At the r²SCAN level, Ca2Pd6Zn11 intermetallic in No. 166 shows a formation energy per atom of -0.5 eV per atom. At the HSE level, YOBr in Pmmn shows a computed band-gap energy of 5.7 eV. At the GGA-PBE level, MoRe2Te4 in P-1 shows a magnetic moment per atom of 0.0 μ_B/atom. According to r²SCAN, HfPtZnGa4 intermetallic in No. 123 has a magnetic moment per atom of 0.0 μ_B/atom. At the r²SCAN+rVV10 level, cesium lithium tantalum sulfide (CsLi2TaS4) in No. 121 shows an average volume per atom of 26 Å3/atom. Experimentally, MgSeO3·6H2O (R3) has a density of 2.09 g/cm³ (hexagonal, 298 K). According to r²SCAN+rVV10, MgSeO3·6H2O in No. 146 has a density ρ of 2.25 g/cc, an energy above the convex hull of competing phases of 15 meV/atom and a cohesive energy of the solid of 3.76 eV per atom. According to the RPA on formation and cohesion (on PBE's orbitals), CsLi(NH2)2 in No. 180 has an E_coh (RPA) of 3.09 eV per atom and a RPA energy of formation ΔEf of -0.45 eV per atom. According to the learned potential PET-OMATPES, at its own relaxed structure and not DFT's, lithium nickel iridium oxide (LiNiIrO4) in No. 74 has a volume V after geometry optimisation with a machine-learned force field of 10.56 Å3/atom, an E_f (MLIP energies, MLIP-relaxed geometries) of -1.213 eV per atom and a ΔE_MLIP vs. competing phases (all phases MLIP-relaxed) of 44 meV/atom. At the r²SCAN level, SrCd2 in Fd-3m shows a formation energy per atom of -0.3 eV per atom. At the r²SCAN level, Rb4Cu4S5 in Cmmm shows a formation energy per atom of -0.8 eV per atom. As measured, TlFeSe2 (C2/m) has an ordered moment of 2.1 μB (powder, for Fe, neutron diffraction). At the r²SCAN+rVV10 level, TlFeSe2 in Fdd2 shows a highest magnetic moment on any atom of 3.40 μB and a saturation magnetisation μ_0M_s of 0.00 T. At the r²SCAN+rVV10 level, titanium iron arsenide (TiFeAs) in No. 62 shows a formation energy per atom of -0.7 eV per atom. According to r²SCAN, lithium bismuth indium fluoride (Li2BiInF6) in No. 20 has a formation energy per atom of -2.6 eV per atom. At the HSE level, Rb2PtI2Cl4 in No. 139 shows a computed direct gap Eg^dir of 1.79 eV. According to r²SCANh, CaCuO2Br in No. 17 has a formation energy per atom of -1.7 eV per atom. According to r²SCAN+rVV10, LiC3I in No. 143 has an average volume per atom of 17 Å3/atom.